First-principles data

| Formula | Space group | System | lab value | Functional | Mean atomic volume [Å³ per atom] |
|---|---|---|---|---|---|
| ordered Cd0.25Mg0.75S | P3m1, no. 156 | - | - | PBE | 23.8 |
| ordered Hf0.2Zr0.8N | R-3m, no. 166 | - | - | optB88-vdW | 12.1 |
| 27R-silicon carbide | - | (0001)-plane biaxial strain: +2% | unstrained SiC (27-layer polytype, R3m): volume 10.34 Å³/atom (diffraction) | Tersoff (force field) | 10.1 |
| Hf3CoRu2B3 | Amm2, no. 38 | - | - | MACE-MPA-0 (machine-learned potential) | 12.7 |
| Ag2Cd | I4/mmm, no. 139 | - | - | PBEsol | 17.7 |
| Ta2NbN3 | P-6, no. 174 | (10-10)-plane biaxial strain: +0.5% | - | PBEsol | 11.3 |
| AlB2N3 | C2/m, no. 12 | under 1.5 GPa | - | LDA | 9.4 |
| InGa2BN4 | P3m1, no. 156 | under 4 GPa | - | PET-MAD-S 1.6 (machine-learned potential) | 10.8 |
| Zn5Se2Te3 | I-4m2 | - | - | LDA | 25.6 |
| ZrTa3Nb4N8 | P3m1, no. 156 | under 9 GPa | - | MACE-MPA-0 (machine-learned potential) | 10.7 |
| ordered ZnS0.75Te0.25 | Cm, no. 8 | - | - | PBEsol | 21.2 |
| GaTaC2 | P63mc, no. 186 | - | - | PBEsol | 13.2 |
| SnGe3Si12 | R3m | -0.75% biaxial strain in the (0001) plane | - | r2SCAN | 21.1 |
| Cu2NiIn | F-43m, no. 216 | - | - | PET-OMat-S (machine-learned potential) | 13.8 |
| Al4P2AsSb | Amm2 | - | - | PET-OMat-S (machine-learned potential) | 23.7 |
| zincblende gallium(III) arsenide | - | (110)-plane biaxial strain: -1% | unstrained GaAs (F-43m): volume 22.59 Å³/atom (diffraction) | CHGNet 0.3.0 (machine-learned potential) | 23.5 |
| In2Al5As5Sb2 | R3m, no. 160 | - | - | PET-OMat-S (machine-learned potential) | 27.0 |
| FePt2Ni | P4/mmm | -1% uniaxial strain along [001] | - | EAM (force field) | 12.7 |
| ordered Mg0.5Zn0.5F2 | Cmmm, no. 65 | - | - | LDA | 11.0 |
| Cd4HfSnO8 | P2/m, no. 10 | - | - | MACE-MPA-0 (machine-learned potential) | 13.3 |
| magnesium germanium arsenide | Pna21, no. 33 | - | - | PET-OMat-S (machine-learned potential) | 25.6 |
| TaTi2IrO8 | Pmmm, no. 47 | - | - | PET-OMat-S (machine-learned potential) | 11.2 |
| Ge2Sc2Te5 | R3m, no. 160 | - | - | rev-vdW-DF2 | 28.8 |
| CuPt-ordered In0.5Ga0.5As | R3m, no. 160 | - | - | PET-OMat-S (machine-learned potential) | 26.8 |